{"formula": "Ti8C3N2", "sg": "C2/m, No. 12", "case": "interstitial phosphorus atom", "xc": "DFT (r2SCAN)", "remark": "with one N atom pushed out of its site, with the framework broken", "binding energy of an extra phosphorus atom to the host lattice [eV]": 1.01}
{"formula": "intermetallic Sc2NiAl8", "sg": "P4/mmm, No. 123", "case": "interstitial helium atom", "xc": "DFT (r2SCAN)", "binding energy of an extra helium atom to the host lattice [eV]": -1.68, "volume change on inserting one He atom [Å3]": 5.0, "change in total magnetic moment of the cell on adding one He atom [Bohr magnetons]": 0.00}
{"formula": "intermetallic Sc2CuGa8", "sg": "P4/mmm, No. 123", "case": "interstitial nitrogen atom", "xc": "DFT (r2SCAN)", "binding energy of an extra nitrogen atom to the host lattice [eV]": -0.30, "volume change on inserting one N atom [Å3]": 12.2, "change in total magnetic moment of the cell on adding one N atom [Bohr magnetons]": 0.00}
{"formula": "Ta4W2Mo3", "sg": "I4/mmm", "case": "(110) surface", "xc": "DFT (r2SCAN)", "remark": "on (110), O next to Mo and Ta, H to Mo and W", "r2SCAN activation energy for dissociation of adsorbed H2O [eV]": 0.35, "r2SCAN TS energy for H2O dissociation relative to the gas-phase molecule and clean surface [eV]": -0.373}
{"formula": "Ag2HgGeTe2Se2(100) slab", "sg": "C2, No. 5", "xc": "HSE06, as a correction to r²SCAN+rVV10", "IP_HSE06 [eV]": 5.11, "hybrid-functional (HSE06) electron affinity at the most stable facet [eV]": 4.46}
{"formula": "TlSr8Al11O24Se2(101) slab", "sg": "P-4, No. 81", "xc": "DFT (r2SCAN)", "surface energy γ [J/m2]": 1.05}
{"formula": "ordered CuIn0.5Al0.5Te2", "sg": "I-4, No. 82", "xc": "r²SCAN+rVV10", "volume per atom [Å^3/atom]": 28.4}
{"formula": "FeRhAs4", "sg": "P2/m", "xc": "DFT (r2SCAN)", "rigidity modulus [GPa]": 95, "Young's modulus [GPa]": 230}
{"formula": "calcium copper fluoride CaCuF4", "sg": "I4/mcm, No. 140", "xc": "hybrid DFT (HSE06)", "remark": "the magnetic order is undecided", "maximum atomic magnetic moment μ_max [Bohr magnetons]": 0.82, "saturation magnetization [T]": 0.00, "energy by which FM order is favored over the best competing order [meV per magnetic atom]": -1}
{"formula": "silver platinum telluride AgPtTe4", "sg": "P2/m, No. 10", "xc": "DFT (r2SCAN)", "lowest antisite pair formation energy [eV]": 0.15}
{"formula": "hexagonal epsilon-niobium nitride(10-10) slab", "xc": "DFT (r2SCAN)", "surface energy γ [J/m2]": 1.40}
{"formula": "Ag2CdSnTe3Se", "sg": "Cm, No. 8", "xc": "r²SCAN+rVV10", "rigidity modulus [GPa]": 12, "Young's modulus [GPa]": 34}
{"formula": "yttrium zirconium nitride YZr4N6", "sg": "Cmcm, No. 63", "xc": "DFT (PBEsol)", "volume per atom [Å^3/atom]": 12.5}
{"formula": "zirconium nitride Zr4N3", "sg": "C2/m, No. 12", "xc": "DFT (PBEsol)", "rigidity modulus [GPa]": 115, "Young's modulus [GPa]": 291}
{"formula": "CdBeSi2N4", "sg": "I-4", "xc": "DFT (r2SCAN)", "density [g/cm^3]": 4.80, "E_compound − E_competing phases [meV atom⁻¹]": 180, "cohesive energy Ec [eV/atom]": 5.06}
{"formula": "intermetallic Pt5Au4", "sg": "P-3m1, No. 164", "xc": "r²SCAN+rVV10", "calculated energy band gap [eV]": 0.00}
{"formula": "MgO2 (magnesium peroxide)", "sg": "Pa-3, No. 205", "experimental value": "density 3.3 g/cm³, cohesive energy 303.6 kcal/mol (single crystal, atomization enthalpy at 298.15 K)", "xc": "r²SCAN+rVV10", "density [g/cm^3]": 3.34, "E_compound − E_competing phases [meV atom⁻¹]": 109, "cohesive energy Ec [eV/atom]": 4.44}
{"formula": "intermetallic Zr2Ni3Ga5", "sg": "Cmc2_1, No. 36", "xc": "DFT (r2SCAN)", "density [g/cm^3]": 7.86, "E_compound − E_competing phases [meV atom⁻¹]": 19, "cohesive energy Ec [eV/atom]": 4.53, "density of states at the Fermi energy [per eV per atom]": 0.36}
{"formula": "Sc4SeS4", "sg": "C2/m, No. 12", "xc": "r²SCAN+rVV10", "formation energy per atom [eV/atom]": -2.15}
{"formula": "BiMg2VO6", "sg": "Cmcm", "xc": "r²SCAN+U, scaled to measurement", "r2SCAN+U-derived photon energy of Mn(II) emission [eV]": 1.58}
{"formula": "intermetallic Y2Ni2In(201) slab", "sg": "P4/mbm, No. 127", "xc": "DFT (r2SCAN)", "adsorption energy E_ads of O at the r2SCAN level [eV]": -2.035}
{"formula": "intermetallic Ba3Au2", "sg": "R-3, No. 148", "xc": "r²SCAN+rVV10", "volume per atom [Å^3/atom]": 36.9}
{"formula": "Ir2AlGe2", "sg": "P-3m1", "case": "(01-12) surface", "xc": "DFT (r2SCAN)", "surface energy γ [J/m2]": 1.33}
{"formula": "hafnium tantalum carbide HfTaC2", "sg": "R-3m, No. 166", "case": "pH: 7", "xc": "a Pourbaix diagram (r²SCAN, with tabulated energies of ions and oxides)", "aqueous decomposition free energy ΔG_pbx at 0 V and pH 7 [eV/atom]": 1.86, "atomic fraction lost to dissolution or gas evolution at pH 7 and 0 V (excluding O and H) [%]": 50, "volume of O-bearing solid corrosion products normalized to the volume of material consumed (pH 7, 0 V)": 1.6}